Simulation summary

tetragonal Si2GeC [P-4m2]; r2SCAN+rVV10; V/N: 15.1 Å^3/atom
monoclinic Fe3Co2Pt [P2/m]; DFT (PBE); V/N: 12.4 Å^3/atom
trigonal CdHgSe2 [P3m1]; DFT (PBEsol); V/N: 28.6 Å^3/atom
LaY5Nb2O14 [C2/m]; DFT (PBEsol); V/N: 13.1 Å^3/atom
orthorhombic InGa5Al2P6Sb2 [Fmm2]; GFN1-xTB (tight binding); V/N: 23.7 Å^3/atom
tetragonal Ag2InGaTe4 [I-4]; DFT (LDA); V/N: 30.6 Å^3/atom
trigonal Pb3SiGe2C6 [P31m]; PET-MAD-S 1.6+D3(BJ) (machine-learned potential); V/N: 14.7 Å^3/atom
monoclinic HfSnO4 [P2_1/c]; PET-OMAD-S (machine-learned potential); V/N: 12.3 Å^3/atom
tetragonal Li2AlBS4 [I-4]; DFT (PBE); V/N: 17.7 Å^3/atom
B1 MgS; MACE-MPA-0 (machine-learned potential); V/N: 17.7 Å^3/atom; vs experimental value: volume = 17.61 Å³/atom (diffraction)
cubic CdIn2S4 [Fd-3m]; MACE-MPA-0 (machine-learned potential); V/N: 23.7 Å^3/atom; vs experimental value: volume = 22.48 Å³/atom (diffraction)
monoclinic ScAl2N3 [Cm]; DFT (LDA); V/N: 11.3 Å^3/atom
trigonal TiCrS2 [P-3m1]; PET-OMat-S (machine-learned potential); V/N: 15.2 Å^3/atom
Na [P63/mmc]; SevenNet-l3i5 (machine-learned potential); V/N: 36.9 Å^3/atom; vs experimental value: volume = 37.81 Å³/atom (5 K, diffraction)
tetragonal SrPbZrTiO6 [I-4]; DFT (r2SCAN); V/N: 13.0 Å^3/atom
tetragonal BaSr3F4Cl4 [I4mm]; DFT (PBE); V/N: 21.4 Å^3/atom
orthorhombic HfPtSi [Pnma]; PET-OMAD-S (machine-learned potential); V/N: 15.8 Å^3/atom; vs experimental value: volume = 15.91 Å³/atom (diffraction)
monoclinic Pd2SiGe [P2_1]; PET-OMAD-S (machine-learned potential) (remark: doubtful: it relaxed to a cell whose proportions differ from the given one's by over 8%); V/N: 14.8 Å^3/atom
α-cristobalite GeO2; DFT (PBEsol) (remark: doubtful); V/N: 14.9 Å^3/atom; vs experimental value: GeO2 (P42/mnm): volume = 9.26 Å³/atom (diffraction)
hexagonal CsNiCl3 [P6_3/mmc]; DFT (PBE); V/N: 28.2 Å^3/atom; vs experimental value: volume = 25.93 Å³/atom (100 K, diffraction)
rhombohedral Ti2Te2P [R-3m]; r2SCAN+D3(BJ); V/N: 21.8 Å^3/atom
monoclinic ScInGaN3 [Cm]; DFT (PBEsol); V/N: 11.4 Å^3/atom
orthorhombic SnSi4Ge3C2 [Imm2]; GFN1-xTB (tight binding); V/N: 18.0 Å^3/atom
SnPtS3Se [Pm]; PBE+D3(BJ); V/N: 20.8 Å^3/atom
orthorhombic AuAg3 [Pmmn]; DFT (PBEsol); V/N: 16.7 Å^3/atom
trigonal Pb3SSeTe [P3m1]; PET-MAD-S 1.6 (machine-learned potential); V/N: 30.4 Å^3/atom
tetragonal CaWO4 [I4_1/a]; PET-OMAD-S (machine-learned potential); V/N: 12.8 Å^3/atom; vs experimental value: volume = 13.02 Å³/atom (298 K, diffraction)
AgHg3Li12 [Pm-3m]; SevenNet-l3i5 (machine-learned potential); V/N: 17.5 Å^3/atom
antifluorite Li2Se [Fm-3m]; SCAN; V/N: 17.9 Å^3/atom; vs experimental value: volume = 18.05 Å³/atom (diffraction)
wurtzite MgSe [P6_3mc]; DFT (PBEsol); V/N: 26.1 Å^3/atom
trigonal Cu3Zr2Zn [P-3m1]; DFT (PBEsol); V/N: 15.4 Å^3/atom
trigonal Rb2Sb2Al2O7 [P-3m1]; DFT (PBE); V/N: 19.0 Å^3/atom